First-principles data

Q: What does r2SCAN give for SrO (space group P63/mmc) (started as P63/mmc)?
A: The mean atomic volume is 20.3 A^3/atom.
Measurements on SrO (Fm-3m) find a volume of 17.01 Å³/atom (diffraction).

Q: What does PET-MAD-S 1.6 (machine-learned potential) give for hexagonal Rh₆BaSi₄ (space group P6̄m2, #187)?
A: The mean atomic volume is 15.1 A^3/atom.

Task: estimate the SG4 result for orthorhombic ZnAuTiSi (space group Pmmm, #47).
Answer: mean atomic volume 14.8 A^3/atom

Q: What does PET-OMat-S+D3(BJ) (machine-learned potential) give for orthorhombic Al₂YN₃ (space group Imm2, #44)?
A: The mean atomic volume is 12.5 A^3/atom.